DFT results

crystal	space group	system	method	remark	result	experiment
rhombohedral Al₅As₄Sb	R3m	at the lattice parameters of Ga₅As₄Sb	DFT-PBE	-	electron effective mass 0.10 m0	-
hexagonal Au₂PdSn	P6̄m2	-	DFT-PBEsol	doubtful	Fermi velocity averaged over the Fermi surface 6.878 10⁵ m/s	-
cubic BaZrO₃	-	under biaxial strain of -1.5% in the (001) plane	DFT-PBE	-	mean atomic volume 14.9 Å^3/atom	unstrained BaZrO3 (Pm-3m): volume = 14.73 Å³/atom (diffraction)
hexagonal KCoNiIn₉	P6̄m2	under biaxial strain of -1.2% in the (101̄0) plane	DFT-PBE	-	strain energy 1.753 meV/atom; average in-plane stress (tensile positive) -0.967 GPa	-